First-principles data

CsLiS (P63/mmc) | PET-OMAD-S (machine-learned potential) | average volume per atom: 26.6 Å³/atom
S2Se3Zn5 (Imm2), uniaxially strained by +1.2% along [010] | Stillinger-Weber (force field) | average volume per atom: 21.8 Å³/atom
SrPt5 (P6/mmm) | PBEsol | bulk resistivity at room temperature: 16.1 μΩ cm
BeBr3Rb (Cmc21) | r2SCAN+D3(BJ) | effective mass of electrons: 0.38 mₑ
L12 PbPd3 | PBEsol | DOS within ~0.4 eV of EF: 0.447 states/eV per atom | G_VRH: 54.95 GPa | Young's modulus (Voigt–Reuss–Hill average): 147.9 GPa | C11: 211.6 GPa | C12: 133.8 GPa | C44: 69.25 GPa
CsF6Ge2Rb (Pm) | PET-MAD-S 1.6 (machine-learned potential) (remark: without LO-TO splitting) | highest-frequency Γ mode without LO–TO splitting: 562 1/cm
CdCs2P2Rb2 (R-3m) | r²SCAN | ΔHf: -0.45 eV atom⁻¹
Br2CsI4In2Y (P1), uniaxially strained by +2% along [001] | r²SCAN (remark: doubtful: this method may have relaxed the cell to another structure than the given one) | mean clamped-ion dielectric constant: 3.848
Ag2AlInS2Se2 (P1) | HSE06 (remark: without LO-TO splitting) | highest-frequency Γ mode without LO–TO splitting: 422 1/cm
O4SiZn2 (Imma) | LDA | theoretical Eg (direct): 2.233 eV; vs expt.: O4SiZn2 (willemite, R-3): band gap = 5.4 eV
Cu5In (P-6m2) | LDA | DOS within ~0.2 eV of EF: 0.255 states/eV per atom
AlCuIr2 (P4/mmm) | LAK | theoretical bandgap energy: 0.00 eV
AgAu2In2Ni3 (C222) | SevenNet-0 (machine-learned potential) | B0: 126 GPa
CN3V2W2 (Pmm2) | HSE06 | average volume per atom: 9.3 Å³/atom
monoclinic NiO4W, (001) in-plane biaxial strain of -2% | HSE06 (remark: not the ground state) | average volume per atom: 10.4 Å³/atom; vs expt.: unstrained NiO4W (P2/c): volume = 10.65 Å³/atom (diffraction)
Cd3HgS4 (P-43m) | rev-vdW-DF2 | ΔHf: -0.61 eV atom⁻¹
CN3TaZr3 (Pmm2) | vdW-DF | average volume per atom: 12.3 Å³/atom
Fe3PdC (Pm-3m) | r²SCAN | ΔHf: 0.07 eV atom⁻¹
CdIrSr2 (Cm) | MACE-MPA-0 (machine-learned potential) | highest Γ-point phonon frequency of the simulation cell: 174.8 1/cm
GeIrPd (P63mc) | PBEsol | (ρλ)_ab: 10.26 10⁻¹⁶ Ω m² | c-axis resistivity scaling figure of merit (ρ0λ): 21.82 10⁻¹⁶ Ω m² | ν (Hill average): 0.377 | polycrystalline P-wave velocity: 4.303 km/s | shear sound speed (polycrystalline): 1.912 km/s | θD from the mean sound velocity: 261.3 K
I2Sr2Te (P-3m1), (0001) in-plane biaxial strain of +2% | rVV10 | theoretical bandgap energy: 2.56 eV
Au2Se2SiTe2Zn (C2) | PBEsol | ΔHf: -0.12 eV atom⁻¹
InGa2N2Sb (P1) | r²SCAN | DOS within ~0.4 eV of EF: 0.169 states/eV per atom
TaSi2 (Fddd) | SCAN+rVV10 | DOS within ~0.4 eV of EF: 0.261 states/eV per atom